Computed values

formula & symmetry & case & theory & remark & result & lab value \\
\hline
Pt1 Se4 V1 & C2/m & -1.6% isotropic strain within the (100) plane & PBE+D3(BJ) & - & unit cell dimension a 12.51 Å; b 3.498 Å; unit-cell parameter c 6.198 Å; D$_{calc}$ 7.901 g/cc; average nearest-neighbor distance 2.500 Å; minimum distance from V to its nearest neighbors 2.495 Å & - \\
Mn3Si & Fm-3m & - & DFT (PBEsol) & doubtful & unit cell dimension a 5.582 Å; D$_{calc}$ 7.368 g/cc; average nearest-neighbor distance 2.417 Å & a = 5.722 Å (BiF3 type, superstructure cell), density = 6.72 g/cm³ \\
Al$_2$CoCu & P4/mmm & +1.6% uniaxial strain along [110] & DFT (PBEsol) & - & unit cell dimension a 2.869 Å; unit-cell parameter c 5.891 Å; D$_{calc}$ 6.042 g/cc; average nearest-neighbor distance 2.473 Å; minimum distance from Co to its nearest neighbors 2.447 Å; largest Co–ligand distance in the first coordination shell 2.467 Å & - \\
AgP$_2$VSe$_6$ & C2 & - & rev-vdW-DF2 & - & unit cell dimension a 6.354 Å; b 11.06 Å; unit-cell parameter c 6.917 Å; D$_{calc}$ 4.965 g/cc; average nearest-neighbor distance 2.327 Å; angle between the a and c axes of the conventional cell 107.1 deg & a = 6.34, b = 11.02, c = 6.982 Å (on the paper's own axes) \\
SnGeSe2 & Pmn21 & - & rev-vdW-DF2 & - & unit cell dimension a 4.033 Å; b 11.28 Å; unit-cell parameter c 4.452 Å; D$_{calc}$ 5.727 g/cc; average nearest-neighbor distance 2.687 Å; minimum distance from Ge to its nearest neighbors 2.585 Å & - \\
CdZn$_2$O$_3$ & Cm & +2.25% uniaxial strain along [100] & DFT (PBE) & - & unit cell dimension a 12.77 Å; b 3.356 Å; unit-cell parameter c 7.976 Å; D$_{calc}$ 5.837 g/cc; average nearest-neighbor distance 2.034 Å; minimum distance from O to its nearest neighbors 1.970 Å & - \\
C14 ZrOs$_2$ & - & - & r2SCAN meta-GGA & - & unit cell dimension a 5.199 Å; unit-cell parameter c 8.583 Å; D$_{calc}$ 15.59 g/cc; average nearest-neighbor distance 2.708 Å & a = 5.189, c = 8.526 Å (MgZn2 type (C14)) \\
CePbAl2O6 & R32 & -1.2% biaxial strain in the (0001) plane & DFT (PBE) & - & unit cell dimension a 5.338 Å; unit-cell parameter c 13.24 Å; D$_{calc}$ 7.582 g/cc; average nearest-neighbor distance 2.004 Å; minimum distance from Ce to its nearest neighbors 2.277 Å; largest Ce–ligand distance in the first coordination shell 2.277 Å & - \\